PtAg15 (P-6m2), neutral C interstitial, 32-atom cell, Pt-rich by DFT-PBEsol (remark: doubtful: the cell, or its vacuum, may be too small for this result) => energy of formation 3.12 eV
Co3Cu3Ni2 (P2/m) by DFT-r2SCAN => electronic density of states near the Fermi level (within about 0.4 eV) 0.784 states/eV per atom, spin polarization near the Fermi level -64.26 %, maximum site-projected spin moment 1.951 Bohr magnetons
monoclinic Ge7Si2Sn3 (Cm, no. 8) by optB88-vdW => electronic density of states near the Fermi level (within about 0.4 eV) 0.052 states/eV per atom
hexagonal La2O3 (P-3m1, no. 164), Br_O (4-fold site), 1 in 27 by TASK (remark: doubtful) => net spin magnetization integrated over the cell 0.998 Bohr magnetons
orthorhombic AgCu2Ni4 (Amm2, no. 38) by DFT-r2SCAN => magnetic moment 0.36 μB/atom
tetragonal ordered Mg0.5Hg0.5Se (I-42d, no. 122) by HSE12 => computed E_g^dir 1.919 eV
tetragonal Br2Cs2I4U (I4/mmm, no. 139) by TPSSh => magnetic moment 0.22 μB/atom
SrMg6Ga2 (P4/mmm), Al substituting for Mg (site 1 of 3), 1 in 24 by PBEsol+D3(BJ) (remark: doubtful: it includes the strain energy of another functional's geometry) => substitution energy E_sub 0.03 eV
orthorhombic HfPdSb (Pnma, no. 62), Cd_Sb, 1 in 8 by r²SCAN+SOC => electronic density of states near the Fermi level (within about 0.4 eV) 0.403 states/eV per atom
monoclinic CaMoO4 (C2/m, no. 12), Lu_Ca (site 1 of 2), 1 in 4 by DFT-r2SCAN => computed widest DOS gap near the Fermi level E_F 3.519 eV, computed energy gap between occupied and unoccupied states 0.000 eV [experiment: undoped CaMoO4 (tetragonal scheelite, I41/a): band gap 3.79 eV (powder, UV-vis diffuse reflectance)]
pyrite-type GeN2 (Pa-3), (001) surface, 9.4 Å film by HISS => computed bandgap 2.92 eV
monoclinic ordered Hg0.4Zn0.6Se (Cm, no. 8), neutral Zn_Hg (site 2 of 2), 30-atom cell, from the pure elements by DFT-r2SCAN => energy of formation -1.33 eV
monoclinic Al2Se5 (C2/m, no. 12), 2D form, 2 layers by TASK => m_h* (harmonic average over directions) 0.875 m_e
K4Hf3TiS8 (R-3m) by MS0 (remark: doubtful: it includes the strain energy of another functional's geometry) => E_mix (ref. KHfS2 and KTiS2, both R-3m) -8.381 meV atom⁻¹
CuMoO4-III (P-1), Cl substituting for O (next to 1 Cu and 2 Mo), 12.5% Cl by PBEsol+U (remark: not the ground state) => net spin magnetization integrated over the cell 1 Bohr magnetons, maximum site-projected spin moment 0.630 Bohr magnetons
(010) orthorhombic Al2Fe3 surface (Fdd2, no. 43), 6.1 Å film by DFT-r2SCAN (remark: doubtful: the cells may differ in a second way, such as a distortion that only some of them made, so their differences needn't come from the stated change) => magnetic moment 1.50 μB/atom